Simulation summary

As measured, unstrained Ge2SSe (alloy, Pnma) has a smallest direct gap of 1.38 eV (polarised absorption and photoreflectance). At the rev-vdW-DF2 level, Ge2SSe [Pmn21] ((010)-plane biaxial strain: +1.2%) shows a calculated minimum vertical band gap of 1.117 eV.

At the PBEsol level, an isolated sheet of WSeTe (remark: doubtful) shows a CBM depth below vacuum of 3.87 eV.

According to SevenNet-l3i5 (machine-learned potential), SrCu2Sb2 [P-3m1] has a volume of 25.4 Å³/atom.

At the SevenNet-l3i5 (machine-learned potential) level, GeTaCSn [P3m1] shows a volume of 19.4 Å³/atom.

Experimentally, unstrained ZnCl2 (P21/c) has a volume of 25.33 Å³/atom (diffraction). At the PBEsol level, orthorhombic zinc(II) chloride (uniaxially strained by -0.8% along [010]) shows a volume of 25.2 Å³/atom.

At the r2SCAN level, Zr3Nb2N5 [R-3m] shows a N(E) within ~0.2 eV of E_F of 0.368 states/eV per atom.

According to SevenNet-0 (machine-learned potential), Sr2CrHfO6 [Fm-3m] has a stiffness matrix element C11 of -24.79 GPa, a stiffness matrix element C12 of 237.6 GPa and a stiffness matrix element C44 of 65.89 GPa.

At the PET-MAD-S 1.6 (machine-learned potential) level, HfMo2N3 [P-6m2] shows a VRH shear modulus G of 167.4 GPa, a VRH-averaged elastic modulus E of 421.0 GPa, a stiffness matrix element C11 of 430.1 GPa, a stiffness matrix element C12 of 168.9 GPa, a stiffness matrix element C13 of 213.9 GPa and a stiffness matrix element C33 of 598.2 GPa.

Measurements on Al0.5In0.5N (alloy, wurtzite, P63mc) find an optical gap of 2.56 eV (film, sputtered on sapphire, degenerate n-type 10^20-10^21 cm-3, Burstein-Moss shifted). According to HSE06@PBE, InAlN2 [Pmn21] has a calculated minimum vertical band gap of 2.171 eV.

According to PET-MAD-S 1.6 (machine-learned potential), La2AlAs3 [P-6m2] has a ΔH_f of -1.01 eV/atom.

At the SevenNet-l3i5 (machine-learned potential) level, InGa5As5Sb [P3m1] ((0001) plane strained biaxially by +2.4%, remaining dimensions unchanged) shows a strain energy E_s of 10.31 meV atom⁻¹ and a mean biaxial stress (tension positive) of 2.497 GPa.

According to PBEsol, hexagonal yttrium monoaluminate [P63/mmc] has a harmonic mean of the directional hole effective masses of 1.156 m_e.

At the MACE-MPA-0 (machine-learned potential) level, LaGdO2S [P3m1] shows a VRH shear modulus G of 53.53 GPa, a VRH-averaged elastic modulus E of 137.1 GPa, a stiffness matrix element C11 of 166.8 GPa, a stiffness matrix element C12 of 75.71 GPa, a stiffness matrix element C13 of 68.42 GPa and a stiffness matrix element C33 of 178.2 GPa.

According to GFN1-xTB (tight binding), Ga2AlP3 [Cm] has a volume of 22.1 Å³/atom.

According to PET-OMat-S (machine-learned potential), NbRuB [P-62m] has a lowest zone-center optical phonon frequency (negative if imaginary) of 156.5 cm^-1.

At the EAM (force field) level, Fe2CoNi [I4/mmm] shows a VRH shear modulus G of 45.35 GPa, a VRH-averaged elastic modulus E of 122.8 GPa, a stiffness matrix element C11 of 153.6 GPa, a stiffness matrix element C12 of 136.2 GPa, a stiffness matrix element C13 of 128.2 GPa and a stiffness matrix element C33 of 167.9 GPa.

According to PBE, MgRhP2 [R3m] has a ρ of 3.752 g/cm^3, an avg. NN distance r_NN of 2.317 angstrom, an a-axis length of 3.882 angstrom, a lattice parameter c of 19.25 angstrom and an avg. NN distance at the Rh site (4 neighbors) of 2.272 angstrom.

According to PET-MAD-S 1.6 (machine-learned potential), TaWC2 [R-3m] has a volume of 10.7 Å³/atom.

According to PBE, TaWCo6 [P4/mmm] ((001)-plane biaxial strain: -2.4%) has a calculated E_g of 0.00 eV.

At the PBEsol level, Ga3AlN2P2 [P3m1] ((11-20)-plane biaxial strain: +2%) shows an a-axis length of 3.542 angstrom, a lattice parameter c of 11.89 angstrom, a ρ of 4.271 g/cm^3, an avg. NN distance r_NN of 2.059 angstrom, a minimum distance from P to its nearest neighbors of 2.268 angstrom and a longest P–neighbour distance in the first coordination sphere of 2.390 angstrom.

According to PBE, Cs2BrI [P4/mmm] has an average electron effective mass of 0.31 m_e.

At the PET-OMAD-S (machine-learned potential) level, ZrO2 [P42/nmc] (+1% uniaxial strain along [100]) shows a strain energy E_s of 0.800 meV atom⁻¹ and a uniaxial stress (+ tensile, − compressive) of 2.354 GPa.

At the RPBE level, a sheet of MoWS4 (+4.5% uniaxial strain in its plane, at right angles to a shortest lattice vector) shows an ionization potential of 5.60 eV.

At the r2SCAN+D3(BJ) level, Na2La2Zr3O10 [I4/mmm] shows a volume of 14.5 Å³/atom.

At the r2SCAN+D3(BJ) level, AlBN2 [Imm2] (+1.6% uniaxial strain along [010]) shows an a-axis length of 2.667 angstrom, a b-axis lattice constant of 25.55 angstrom, a lattice parameter c of 4.537 angstrom, a ρ of 2.828 g/cm^3, an avg. NN distance r_NN of 1.622 angstrom and a minimum distance from N to its nearest neighbors of 1.472 angstrom.

At the r2SCAN+D3(BJ) level, In2GaAlSb4 [Pm] (+1.6% biaxial strain in the (100) plane) shows a calculated minimum vertical band gap of 0.376 eV.

At the r2SCAN level, Zr2SSe3 [P3m1] shows a calculated E_g of 0.00 eV.

At the PBE level, RuCoPtSi6 [Imm2] ((100)-plane biaxial strain: +0.75%) shows a volume of 14.6 Å³/atom.

According to PW91, ZrTaC2 [Fd-3m] has a N(E) within ~0.4 eV of E_F of 0.280 states/eV per atom and an energy relative to the ordered R-3m structure of -0.213 meV atom⁻¹.

At the HSE06@PBE level, an isolated sheet of hafnium(IV) selenide (in-plane ε_xx = ε_yy = +0.8%) shows an ionization potential of 5.96 eV.

At the LDA level, Sn4GeSi7 [Cm] shows a N(E) within ~0.4 eV of E_F of 0.142 states/eV per atom.

According to PBEsol, RbYOTe [Pmm2] ((001)-plane biaxial strain: -1.5%) has a volume of 32.3 Å³/atom.